DFT results

Within EAM (force field), TiMoCo6 in P-6m2 (-2% biaxial strain in the (0001) plane) is found to have a V/N of 12 Å3/atom.
PdPtSi<sub>4</sub> in R-3m was studied in r2SCAN, where its V/N equals 16 Å3/atom.
Ta2CoAl4 in Cm was studied in PET-OMat-S (machine-learned potential), where its V/N equals 15 Å3/atom.
Sn<sub>2</sub>LaCsO<sub>6</sub> in P4/mmm (uniaxially strained by -1.5% along [001]) was studied in r2SCAN, where its V/N equals 14 Å3/atom.
Within r2SCAN, Al<sub>3</sub>Ni<sub>2</sub>Mn in P4/mmm (remark: not the ground state; doubtful) is found to have a V/N of 12 Å3/atom.
Cu<sub>6</sub>AgNi in P2/m (at 2.5 GPa) was studied in EAM (force field), where its V/N equals 12 Å3/atom.
Ba2HfO4 in I4/mmm was studied in PBEsol, where its V/N equals 16 Å3/atom.
Within vdW-DF2, Ga<sub>3</sub>In<sub>3</sub>PAs<sub>5</sub> in R3 (uniaxially strained by +0.5% along [0001]) is found to have a V/N of 29 Å3/atom.
Within PBEsol, WCrP<sub>8</sub> in C2 is found to have a V/N of 15 Å3/atom.
Within EAM (force field), CuMo8 in I4/mmm is found to have a V/N of 15 Å3/atom.
Within HSE06, Al<sub>2</sub>AuS<sub>3</sub>I in Cm is found to have a V/N of 24 Å3/atom.
BaGe<sub>4</sub>O<sub>9</sub> in P321 (ε<sub>biax</sub> = +0.8% in the (11-20) plane) was studied in MACE-MPA-0 (machine-learned potential), where its V/N equals 14 Å3/atom. In experiments on unstrained BaGe4O9 (P3), the volume is 13.17 Å³/atom (diffraction).
Within PBEsol, Ag<sub>3</sub>GeS<sub>4</sub> in Pmn2<sub>1</sub> is found to have a V/N of 22 Å3/atom.
Cu<sub>2</sub>BaO<sub>3</sub> in Cmmm (ε<sub>biax</sub> = +0.5% in the (001) plane) was studied in PBEsol, where its V/N equals 15 Å3/atom.
Au<sub>2</sub>ScYSi<sub>2</sub> in P3m1 (at 4 GPa) was studied in PBEsol, where its V/N equals 18 Å3/atom.
Within TM, AlZn<sub>3</sub>Pt<sub>4</sub> in I4/mmm is found to have a V/N of 14 Å3/atom.
ordered PbS<sub>0.125</sub>Se<sub>0.875</sub> in P-6m2 was studied in HSE06, where its V/N equals 36 Å3/atom.
TiZrGe in P-62m (at 15 GPa) was studied in vdW-DF2, where its V/N equals 18 Å3/atom.
Ti<sub>5</sub>ZrHfSc in Amm2 was studied in MACE-MPA-0 (machine-learned potential), where its V/N equals 19 Å3/atom.
Within r2SCAN, PdHf<sub>2</sub>Si<sub>2</sub> in C2/m is found to have a V/N of 17 Å3/atom.
Within PBEsol, Ca8Bi3PO2 in Amm2 is found to have a V/N of 25 Å3/atom.
InCuTe<sub>2</sub> in Pmn2<sub>1</sub> (ε<sub>biax</sub> = -1.5% in the (001) plane) was studied in PBEsol, where its V/N equals 29 Å3/atom. In the lab, unstrained InCuTe2 (I-42d) shows a volume of 29.33 Å³/atom (diffraction).
GaCuTe<sub>2</sub> in Pm was studied in rev-vdW-DF2, where its V/N equals 26 Å3/atom.
Within HSE03, Ga<sub>6</sub>CoLa in P4/mmm is found to have a V/N of 18 Å3/atom.